formula	space group	case	functional	remark	result	experiment
amorphous InGaZnO4 generated with a cooling rate of 3 K/ps	-	In atom (bonded to 5 O; 3.54 Å from the defect) at interstitial H (charge +1; as a hydroxyl; nearest metals Ga at 2.3 Å, Zn at 2.4 Å, Zn at 2.5 Å, Ga at 2.6 Å and Zn at 3.2 Å)	r2SCAN	such values missed their lab check, which had only other elements; a learned potential made the glass	¹¹⁵In NMR quadrupolar coupling parameter C_Q 259 MHz; η (EFG) 0.83	-
TaRuSi	Ima2	axes c < a < b	r2SCAN	-	a 7.254 Å; unit-cell parameter b 11.141 Å; lattice parameter c 6.470 Å	a = 7.132, b = 11.292, c = 6.547 Å (orthorhombic TiFeSi type, 300 K, powder XRD, on the paper's own axes)
RuSi	Pm-3m, no. 221	O bound to the Ru vacancy, O coordinated by 2 Si and 1 Ru, vacancy formation energy included, O referenced to O2 gas and removed Ru to elemental Ru	PBEsol on rescaled r2SCAN geometries	not checked against measurements	heat of solution without zero-point correction 1.10 eV; ΔE_sol (with r2SCAN ZPE correction) 1.13 eV	-
pseudomorphic Nb/Pd(110)	-	film thickness of 2 monolayers	r2SCAN+rVV10	the program warned about an electronic state; the slab's magnetism may be an artefact	work function (WF) 3.91 eV; nearest-neighbour distance between first-layer atoms and substrate Pd atoms 2.72 Å; Bader atomic charge averaged over the first layer 0.66 e; magnitude of the Hirshfeld spin moment per top-layer atom 0.30 μB; top-layer ε_d relative to E_F 0.81 eV	-
amorphous indium gallium zinc oxide with an atomic ratio of In:Ga:Zn = 5:1:6	-	O atom (bonded to 2 In and 1 Ga; 3.94 Å from the defect) at an O vacancy holding one H (charge -1; as H on metal; the missing O was bonded to 2 In and 2 Zn; nearest metals Zn at 1.8 Å, In at 2.0 Å, Zn at 2.3 Å, In at 2.7 Å and In at 3.7 Å)	LAK on r2SCAN geometries	such values missed their lab check; a learned potential made the glass; it may ionize in a larger cell; metals trap two of the electrons, and in HSE06 such forms are almost never as stable as charge +1	¹⁷O quadrupolar coupling constant C_Q 3.05 MHz	-
gas-phase dissociative ionization e⁻ + ZnF(acac) → Zn(acac) + F⁺ + 2 e⁻	-	acac: acetylacetonato	r2SCAN-D4//ωB97X-D3(BJ)	not checked against measurements	E_th (thermochemical, 0 K) 22.78 eV	-
hydroxylated α-cristobalite SiO2(101) (single silanols, 4.9 OH/nm²)	-	O atom (in C3H9O3Si; bonded to H and O; accepting an H bond from O, donating an H bond to O) of the adsorbed product of the step O-SiMe3* + O3 → O-SiMe2(CH2-OOOH)* (earlier: SiMe3(NMe2) binds at O-H and loses NMe2 as HNMe2), coverage 0.61 × 10¹⁴ cm⁻²	r2SCAN ΔSCF on r2SCAN+rVV10 geometries	not checked against measurements; the product may have lower forms	initial-state O 1s CLS vs O bonded to O in O3(g) -0.66 eV	-
GaN	-	Cu_Ga, charge 0, spin 1, about Cs symmetry, nucleus: Ga with 4 N at 1.94 to 1.95 Å, 3.23 Å from the atom with the most spin, mean of 2 alike	PBEsol on HSE06 geometries	the isotropic part lacks core polarization	isotropic hyperfine parameter a(⁶⁹Ga) -19.1 MHz; Ga-69 dipolar hyperfine constant A_dip (A∥ = A_iso + 2A_dip) -0.89 MHz	-